GGA-PBEsol run on Ni (Fm-3m) finished: elastic Debye temperature = 517.5 K; vs measured: Debye temperature 450 K (calorimetric, low-temperature limit)
GGA-PBEsol run on tantalum silicide TaSi2 (I4/mmm) finished: elastic Debye temperature = 545.0 K; vs measured: TaSi2 (P6422): Debye temperature 552 K (from elastic constants by resonant ultrasound spectroscopy)
GGA-PBEsol run on rutile NiF2 finished: elastic Debye temperature = 438.6 K; vs measured: Debye temperature 461.9 K (rutile, 300 K, from elastic constants, from Hill average sound velocities at room temperature, ultrasonic pulse)
GGA-PBE run on titanium aluminum carbide TiAlC2 (P4/mmm) finished: elastic Debye temperature = 796.9 K
GFN1-xTB (tight binding) run on GaAl5P3As3 (Cm) finished: elastic Debye temperature = 376.9 K
r²SCAN run on ordered Cd0.5Hg0.5S0.5Se0.5 (Pmm2) finished: elastic Debye temperature = 168.6 K
PET-OMat-S (machine-learned potential) run on zirconium titanium chromium nitride Zr2TiCrN4 (P2/m) finished: elastic Debye temperature = 637.1 K
GGA-PBEsol run on ThSn2O6 (P-31m) finished: elastic Debye temperature = 409.4 K
MACE-MPA-0 (machine-learned potential) run on ordered Ga0.5In0.5As0.25Sb0.75 (Pm) finished: elastic Debye temperature = 210.8 K
GGA-PBE run on Li2MgBi intermetallic (P4/mmm) finished: elastic Debye temperature = 265.6 K
GGA-PBE run on BSb (P63mc) finished: elastic Debye temperature = 469.7 K
PET-OMAD-S (machine-learned potential) run on InB3Sb4 (Pmm2) finished: elastic Debye temperature = 329.1 K
PET-MAD-S 1.6 (machine-learned potential) run on Ga4PAs2Sb (Pm) finished: elastic Debye temperature = 321.6 K
GGA-PBEsol run on Na2HCl (R-3m) finished: elastic Debye temperature = 344.6 K
MACE-MPA-0 (machine-learned potential) run on copper tantalum oxide CuTaO3 (R-3c) finished: elastic Debye temperature = 431.6 K
GGA-PBE run on ordered Ga0.5Al0.5P (P3m1) finished: elastic Debye temperature = 469.9 K
GGA-PBEsol run on B3AsSb2 (P3m1) finished: elastic Debye temperature = 522.5 K
PET-MAD-S 1.6 (machine-learned potential) run on ordered Cd0.5Hg0.5Se (P-4m2) finished: elastic Debye temperature = 156.2 K
SevenNet-l3i5 (machine-learned potential) run on In2GaAl3Sb3As3 (Cm) finished: elastic Debye temperature = 228.7 K
GGA-PBE run on ordered AlAs0.5Sb0.5 (P3m1) finished: elastic Debye temperature = 318.2 K
GGA-PBEsol run on LaSc2S4I (P4/mmm) finished: elastic Debye temperature = 224.8 K
GGA-PBEsol run on γ-TiAl, with the lattice vectors of TiGa finished: elastic Debye temperature = 576.5 K
GGA-PBE run on CdZn3S2Se2 (P3m1) finished: elastic Debye temperature = 265.4 K
LDA run on yttrium scandium indium nitride YSc2In2N5 (Imm2) finished: elastic Debye temperature = 613.4 K
LDA run on SiGe (P3m1) finished: elastic Debye temperature = 455.7 K
GGA-PBEsol run on B2AlAsSb2 (P3m1) finished: elastic Debye temperature = 420.8 K
r2SCAN+D3(BJ) run on AlBP2 (R3m) finished: elastic Debye temperature = 718.6 K
GGA-PBE run on ordered Mg0.5Zn0.5Te (P4/mmm) finished: elastic Debye temperature = 219.3 K
GGA-PBEsol run on Cu2BiGaO4 (P-3m1) finished: elastic Debye temperature = 268.5 K
PET-MAD-S 1.6 (machine-learned potential) run on galena (PbS), starting from the Pmmn structure finished: elastic Debye temperature = 213.8 K; vs measured: Debye temperature 227 K (cubic, single crystal)
PET-OMat-S (machine-learned potential) run on hafnium zirconium nitride HfZr2N3 (P63/mmc) finished: elastic Debye temperature = 561.1 K
PET-MAD-S 1.6 (machine-learned potential) run on tungsten molybdenum nitride WMo2N3 (P63/mmc) finished: elastic Debye temperature = 599.6 K